DFT results

At the DFT-r2SCAN level, AgAu5 (space group P-62m) shows a color coordinate L* of 83, an a* coordinate in CIELAB color space of 15, a CIELAB b* of 13 and a C* of 20.
At the r2SCAN+rVV10 shifted to the HSE06 gap level, C6H15ClN4O2 (space group P1) shows a direct absorption onset at α = 1 μm⁻¹ of 6.61 eV, a calculated absorption onset energy minus bandgap of 0.07 eV, a direct absorption onset at α = 10 μm⁻¹ of 7.01 eV, an absorption coefficient at 589 nm from direct transitions of 0.00 per μm and an ideal solar cell efficiency for a 0.5 μm thick absorber with direct absorption only of 0.0 %.
At the DFT-r2SCAN level, YPt4ZnAl2 (space group R-3m, no. 166) shows a color coordinate L* of 85, an a* coordinate in CIELAB color space of -3, a CIELAB b* of 8 and a C* of 9.
At the r2SCAN+U level, CoCO3 (cobaltous carbonate) (space group Pnma, no. 62) shows a V/N of 10 Å³ per atom. Experiment gives CoCO3 (R-3c) a volume of 9.39 Å³/atom (diffraction).